First-principles data

We ran SCAN on Sc1 Si2 Yb1 (Amm2) and found that its density of states within about 0.2 eV of the Fermi level is 0.540 states/eV per atom and its mean Fermi velocity is 3.636 10⁵ m/s.
We ran PBE+D3(BJ) on Au1 Li3 (Fm-3m) and found that its density of states within about 0.2 eV of the Fermi level is 0.319 states/eV per atom and its mean Fermi velocity is 7.299 10⁵ m/s.
We ran r2SCAN on ordered NiGe0.5Si0.5 (P21/m) (+1.6% equibiaxial strain in (100)) and found that its density of states within about 0.2 eV of the Fermi level is 0.288 states/eV per atom.
We ran PBE on WNb2C3 (P-3m1) (+1% biaxial strain in the (0001) plane) and found that its density of states within about 0.2 eV of the Fermi level is 0.412 states/eV per atom, its energy relative to the unstrained cell is 3.742 meV/atom and its mean in-plane stress, positive in tension is 5.681 GPa.
When YbNi2SiGe (I4mm) (+2.25% shear strain between [100] and [001]) is calculated with r2SCAN, the density of states within about 0.2 eV of the Fermi level is 0.585 states/eV per atom.
When ordered W0.6Mo0.4 (C2/m) (+1% equibiaxial strain in (010)) is calculated with PBE, the density of states within about 0.2 eV of the Fermi level is 0.532 states/eV per atom, the energy relative to the unstrained cell is 4.394 meV/atom and the mean in-plane stress, positive in tension is 4.607 GPa.
When BaNbMnBi2 (I-4m2) is calculated with PBEsol, the density of states within about 0.2 eV of the Fermi level is 0.546 states/eV per atom, the spin polarisation near the Fermi level is -39.74 % and the largest spin moment on one atom is 3.084 μB.
Experimentally, Ni (Fm-3m) has an ordered moment of 0.6 μB (for Ni, reduced to saturation at 0 K). We ran PBEsol on Ni and found that its density of states within about 0.2 eV of the Fermi level is 1.628 states/eV per atom, its mean Fermi velocity is 2.899 10⁵ m/s, its spin polarisation near the Fermi level is -78.82 % and its largest spin moment on one atom is 0.662 μB.